Calculated properties

monoclinic Si5C4Ge in Cm by PBEsol+D3(BJ) => density of states within about 0.4 eV of the Fermi level 0.100 states/eV per atom
tetragonal HfGeSi2O8 in I-4m2 by DFT-r2SCAN => mean electron mass 0.41 electron masses
monoclinic MgCdSn2O6 in Cm, neutral oxygen monovacancy (site 5 of 6), vs. pure elements, 30 atoms/cell by DFT-PBE => defect formation energy 3.8 eV
(10-10)-oriented trigonal AuCuSn2 surface in P-3m1, 14.7 Å thick film by DFT-PBEsol => work function 4.3 eV
cubic MnCo in Pm-3m, copper-for-cobalt substitution, 1 in every 16 substituted by DFT-r2SCAN => density of states within about 0.4 eV of the Fermi level 0.728 states/eV per atom, spin polarisation near the Fermi level 65.94 %, net spin moment of the cell 66.88 μB, largest spin moment on one atom 3.229 μB
(100)-oriented tetragonal Sr4As2O surface in I4/mmm, 12.0 Å thick film by DFT-PBEsol => surface energy 0.8 J/m²
bcc Fe in Im-3m, Mn substituting for Fe, 1 in 32 by DFT-PBEsol => lattice constant a 2.786 Å, mean distance from the doped site to its 8 nearest neighbours 2.404 Å, change in volume per atom -0.057 %
tetragonal Cd4Mg3ZnTe8 in I-4m2 by PBE+rVV10L (remark: doubtful: it includes the strain energy of another functional's geometry) => energy of formation -0.5 eV per atom
(111)-oriented cubic Ru2P surface in Fm-3m, 12.7 Å thick film by DFT (LDA) => density of states within about 0.2 eV of the Fermi level 1.292 states/eV per atom
tetragonal Ba2ZrSnO6 in I4/m, neutral barium monovacancy, vs. pure elements, 30 atoms/cell by PET-OMat-S (machine-learned potential) => defect formation energy 8.4 eV
rhombohedral W3Cr2MoN6 in R3 by optB86b-vdW => computed band gap 0.0 eV
beta-HgS in F-43m, Se substituting for S, 1 in 16 by DFT-PBEsol => computed gap between filled and empty levels 0.000 eV
rhombohedral In4NP3 in R3m by PBE0 (remark: doubtful: the run may have ended in a false, metastable or unconverged electronic or spin state) => computed band gap 0.0 eV
monoclinic BiSbSe3 in C2/m, sheet, 2 monolayers by PBE+D3(BJ) => computed band gap 0.5 eV
rhombohedral MgZnSe2 in R3m by PBEsol+D3 => elastic constant C13 40.87 GPa, elastic constant C33 97.74 GPa, elastic constant C44 14.14 GPa
rhombohedral YTi3O6 in R3 by SevenNet-l3i5 (machine-learned potential) => transverse speed of sound in a polycrystal 3.101 km/s, elastic Debye temperature 460.9 K
Y2O2Te in I4/mmm, neutral O vacancy, 25-atom cell by mBJ => computed gap between filled and empty levels 0.815 eV
Rb2Au2I3Cl3 in P1 by revTPSS => hole mass (harmonic mean over directions) 0.196 m_e
hcp Li in P63/mmc by DFT-PBE => density of states within about 0.4 eV of the Fermi level 0.463 states/eV per atom, Drude plasma energy (mean over directions) 6.492 eV, Drude plasma energy (in the basal plane) 6.420 eV, Drude plasma energy (along c) 6.635 eV, resistivity times mean free path, ρλ (mean over directions) 9.673 10⁻¹⁶ Ω m², resistivity times mean free path, ρλ (in the basal plane) 9.759 10⁻¹⁶ Ω m² [experiment: Li (Im-3m): plasma energy 6.4 eV (Drude fit to optical data), plasma energy 6.4 eV (by fitting optical data)]
FeB-type YPt in Pnma, (100) surface, 10.4 Å film by DFT-PBEsol => surface energy 1.5 J/m²
rhombohedral SrCaZr2Al8 in R3m, niobium-for-zirconium substitution (next to 12 Al, 1 Ca and 3 Zr), 1 in every 8 substituted by DFT-PBEsol => lattice constant a 5.423 Å, lattice constant c 27.14 Å, mean distance from the doped site to its 16 nearest neighbours 3.153 Å, change in volume per atom -0.676 %
monoclinic Al4GaAsSb4 in Cm by DFT-r2SCAN => mean electron mass 0.23 electron masses
tetragonal LaRu2Al2B in P4/mmm, manganese-for-ruthenium substitution, 1 in every 8 substituted by rev-vdW-DF2 => density of states within about 0.4 eV of the Fermi level 0.486 states/eV per atom, net spin moment of the cell 0.003 μB, largest spin moment on one atom 0.005 μB
tetragonal Sr2VTaO6 in P4/mmm by DFT-PBEsol => density of states within about 0.4 eV of the Fermi level 0.239 states/eV per atom, spin polarisation near the Fermi level 63.94 %, largest spin moment on one atom 1.343 μB
cubic Cu4OSe in P-43m by DFT-PBEsol => lowest optical phonon at the zone centre (negative if imaginary) -33.50 cm⁻¹
(110)-oriented tetragonal ScTaMnCo surface in P4mm, 10.8 Å thick film by SevenNet-0 (machine-learned potential) => surface energy 1.7 J/m²
2H-WSSe by PBE+D3(BJ) => lattice constant a 3.216 Å, lattice constant c 12.44 Å, density 8.793 g/cm³, mean distance to the nearest neighbour 2.452 Å, mean spacing of the layers 6.218 Å
(110)-oriented zinc-blende InSb surface, 11.7 Å thick film by DFT-PBE => electron affinity 4.0 eV [experiment: electron affinity 4.59 eV (single crystal, (110) face, photoelectric threshold minus gap)]
Tl2O, nitrogen-for-oxygen substitution in a sheet, doped with 6.25% nitrogen by DFT-PBEsol => net spin moment of the cell 1 μB, largest spin moment on one atom 0.527 μB
trigonal InAl2BP4 in P3m1 by MS2 => computed band gap 0.6 eV
(0001)-oriented alpha-quartz SiO2 surface, 9.1 Å thick film by DFT-PBEsol => surface energy 2.4 J/m² [experiment: SiO2 (quartz, P3121): mean surface energy 0.78 J/m² (powder)]
(10-10)-oriented trigonal Ga3Sc2AlN6 surface in P31m, 9.9 Å thick film by MACE-MPA-0 (machine-learned potential) => surface energy 1.3 J/m²